When C₇H₄F₂Se (space group P2₁/m) (under 1 GPa) is calculated with r²SCAN+D3(BJ) (remark: doubtful: the cell isn't fully relaxed; without LO-TO splitting), the highest zone-center phonon is 3212 cm⁻¹.
When CoTeCl (space group P2₁/m) is calculated with rev-vdW-DF2, the shear modulus (Hill average) is 20.57 GPa, the Young's modulus (Hill average) is 51.95 GPa and the Poisson's ratio (Hill average) is 0.263.
When Eu₄Sb₂O (space group I4/mmm) ((001) in-plane biaxial strain of +2.4%) is calculated with HSE, the magnetic moment is 4.0 μB per atom.
When Co₄AgRu₅ (space group P4/mmm) is calculated with GGA-PBEsol, the density of states within about 0.2 eV of the Fermi level is 1.299 states/eV per atom, the spin polarisation near the Fermi level is 1.22 %, the shear modulus (Hill average) is 131.1 GPa, the Young's modulus (Hill average) is 337.7 GPa, the elastic constant C11 is 458.9 GPa and the elastic constant C12 is 143.2 GPa.
We ran DFT-LDA on MnCoZrSi₂ (space group I-4m2) (remark: doubtful; without LO-TO splitting) and found that its highest zone-center phonon is 481 cm⁻¹.
When FeS (space group P-6m2) is calculated with MS-PBEl (remark: not the ground state), the density of states within about 0.2 eV of the Fermi level is 0.567 states/eV per atom, the mean Fermi velocity is 2.606 10⁵ m/s, the spin polarisation near the Fermi level is -15.59 % and the largest spin moment on one atom is 3.439 μB. In the lab, FeS (hexagonal) shows an ordered moment of 4 μB (for Fe, neutron diffraction).
When U₂BiN₂ (space group I4/mmm) is calculated with DFT-LDA, the density of states within about 0.2 eV of the Fermi level is 1.806 states/eV per atom, the spin polarisation near the Fermi level is 96.29 % and the largest spin moment on one atom is 1.173 μB.
When PdCu (space group R-3m) is calculated with AM05, the calculated band gap is 0.0 eV. Experimentally, PdCu (Pm-3m) has a band gap of 0 eV (metallic, no gap).